Simulation summary

## magnesium tungsten molybdenum nitride (MgWMo2N6) (R3m, No. 160), temperature: 300
DFT (r2SCAN) results
lattice thermal conductivity along c at 300 K by the Boltzmann equation in r2SCAN: 30.09 W/(m K)
rise in the lattice thermal conductivity in r2SCAN at 300 K with one isotope of each element: 25.6 %

## barium zinc bromide (BaZnBr4) (Pnna, No. 52), temperature: 300
DFT (r2SCAN) results
lattice thermal conductivity along c at 300 K by the Boltzmann equation in r2SCAN: 0.38 W/(m K)

## Cd2SeS (P-4m2, No. 115), temperature: 300
DFT (r2SCAN) results
lattice thermal conductivity along c at 300 K by the Boltzmann equation in r2SCAN: 8.84 W/(m K)

## KHf2Pt2BiSb2 (P3m1, No. 156), temperature: 300
DFT (r2SCAN) results
lattice thermal conductivity along c at 300 K by the Boltzmann equation in r2SCAN: 0.59 W/(m K)

## Ge2As3P (Cm, No. 8), temperature: 300
r2SCAN+rVV10 results
lattice thermal conductivity along c at 300 K by the Boltzmann equation in r2SCAN: 3.67 W/(m K)

## hafnium silicate (I41/amd, No. 141), temperature: 300
DFT (r2SCAN) results
lattice thermal conductivity along c at 300 K by the Boltzmann equation in r2SCAN: 22.22 W/(m K)
ratio of the lattice thermal conductivity to the linear expansion at 300 K in r2SCAN: 7.23 MW/m
measured: thermal conductivity = 11 W/(m K) (polycrystal, 295 K)

## magnesium zinc oxide (Mg3ZnO4) (Pm-3m, No. 221), temperature: 300
DFT (r2SCAN) results
lattice thermal conductivity along c at 300 K by the Boltzmann equation in r2SCAN: 22.88 W/(m K)

## AlSbO4 (Cmmm), temperature: 300
DFT (r2SCAN) results
lattice thermal conductivity along c at 300 K by the Boltzmann equation in r2SCAN: 58.37 W/(m K)

## mercury sulfide (Pnma, No. 62), temperature: 300
r2SCAN+rVV10 results
lattice thermal conductivity along c at 300 K by the Boltzmann equation in r2SCAN: 0.92 W/(m K)

## La5Bi2Th3SbO8Te (P4mm), temperature: 300
DFT (r2SCAN) results
lattice thermal conductivity along c at 300 K by the Boltzmann equation in r2SCAN: 1.33 W/(m K)

## strontium silver arsenide (SrAgAs) (P63/mmc, No. 194), temperature: 300, grain: 50
r2SCAN+rVV10 results
lattice thermal conductivity along c at 300 K by the Boltzmann equation in r2SCAN: 2.27 W/(m K)
share of the lattice thermal conductivity in r2SCAN with dispersion forces at 300 K that is left in grains of 50 nm: 65 %

## Be2AlF7 (C2), temperature: 300, grain: 20
DFT (r2SCAN) results
lattice thermal conductivity along c at 300 K by the Boltzmann equation in r2SCAN: 10.60 W/(m K)

## LiAlS2 (I-42d), temperature: 300
DFT (r2SCAN) results
lattice thermal conductivity along c at 300 K by the Boltzmann equation in r2SCAN: 25.49 W/(m K)

## magnesium cadmium arsenide (MgCd5As4) (Ibca, No. 73), temperature: 300
r2SCAN+rVV10 results
lattice thermal conductivity along c at 300 K by the Boltzmann equation in r2SCAN: 0.41 W/(m K)

## GaAlF6 (R-3), temperature: 300
DFT (r2SCAN) results
lattice thermal conductivity along c at 300 K by the Boltzmann equation in r2SCAN: 15.38 W/(m K)

## Y4Pt4O13 (Imm2), temperature: 300, grain: 50
DFT (r2SCAN) results
lattice thermal conductivity along c at 300 K by the Boltzmann equation in r2SCAN: 12.88 W/(m K)
share of the lattice thermal conductivity in r2SCAN at 300 K that is left in grains of 50 nm: 33 %